{"formula": "bonattite (CuSO4·3H2O)", "xc": "r2SCAN+U", "calculated energy gap [eV]": 2.51}
{"formula": "tetragonal RbBiF6", "sg": "No. 132", "xc": "DFT-HSE06", "calculated energy gap [eV]": 5.47}
{"formula": "monoclinic Sr3W2O9", "sg": "No. 15", "xc": "GW (G0W0 from r2SCAN)", "calculated energy gap [eV]": 4.78}
{"formula": "Cs2TlYF6", "sg": "Fm-3m", "xc": "DFT-HSE06", "calculated energy gap [eV]": 6.00}
{"formula": "trigonal ZrMo2O8", "sg": "No. 164", "xc": "GW (G0W0 from r2SCAN)", "calculated energy gap [eV]": 5.33}
{"formula": "orthorhombic Ba3GeO", "sg": "No. 74", "xc": "DFT-HSE06", "calculated energy gap [eV]": 0.31, "measured": "Ba3GeO (orthorhombic inverse perovskite, Pnma): band gap 0.58 eV (ceramic, 300 K, diffuse reflectance)"}
{"formula": "tetragonal Cs5HI4", "sg": "No. 79", "xc": "DFT-HSE06", "calculated energy gap [eV]": 4.06}
{"formula": "monoclinic Zn2(PO4)F", "sg": "No. 15", "xc": "DFT-r2SCAN", "calculated energy gap [eV]": 4.09}